Calculated properties

compound  symmetry  case  lab value  functional  average volume per atom [Å^3/atom]
Ni7Ge  Fm-3m  -  -  r2SCAN  10.8
AgSbTeS  Pnma, orthorhombic  -  -  vdW-DF3-opt2  27.8
Mo4NiMg3N8  P63/mmc, hexagonal  -  -  r2SCAN  9.6
Sc2BaO4  Fd-3m, cubic  -  Sc2BaO4 (C2/c): volume = 14.01 Å³/atom (diffraction)  r2SCAN  15.0
CdPrCaSbO6  Pc, monoclinic  -  -  r2SCAN  13.4
Cd4CuO5  I4/m, tetragonal  -  -  r²SCAN+U  12.3
NaGa3Si2N6  P31m  -  -  r2SCAN  10.9
tellurite (tellurium dioxide)  -  -  volume = 15.36 Å³/atom (diffraction)  r²SCAN+rVV10  15.2
AuSe2  Pa-3  no spin  -  optB86b-vdW  22.8
Nd2Pd3Sb4  Pnma  -  -  r²SCAN+rVV10  23.5
BiIr2O7  Pca21  -  -  r²SCAN+rVV10  11.6
MgSb5  P-3m1, trigonal  -  -  r²SCAN+rVV10  29.3
LaMnHfO5  Pna21  -  -  r²SCAN+U  13.2
NbVO5  Pc  -  -  r2SCAN  11.8
ScSbSe2  P21/m, monoclinic  -  -  r²SCAN+rVV10  27.6
InScN2  P2/m, monoclinic  -  -  r2SCAN  13.9
In2Te3 (indium(III) telluride)  P61, hexagonal  -  In2Te3 (F-43m): volume = 35.18 Å³/atom (diffraction)  r²SCAN+rVV10  36.0
GaCoMn2  P42/mnm, tetragonal  -  -  r2SCAN  13.1
Al2MnCaO6  P21/c, monoclinic  -  -  r²SCAN+U  9.8
RuGaSr2O6  I4/m, tetragonal  -  -  r2SCAN  11.8
CuMoCa2  Immm, orthorhombic  -  -  r2SCAN  26.9
VH (vanadium monohydride)  I-4m2, tetragonal  -  -  r2SCAN  8.2
Mn4O5(OH)3  Cm  -  -  r²SCANh  8.5
Sn2Ge  Cmcm  -  -  r2SCAN  30.9